DFT results

## cubic indium antimonide (InSb) (Pa-3, No. 205)
DFT (PBEsol) results
volume per atom: 31.2 Å³ per atom
observed: InSb (F-43m): volume 33.85 Å³/atom (diffraction)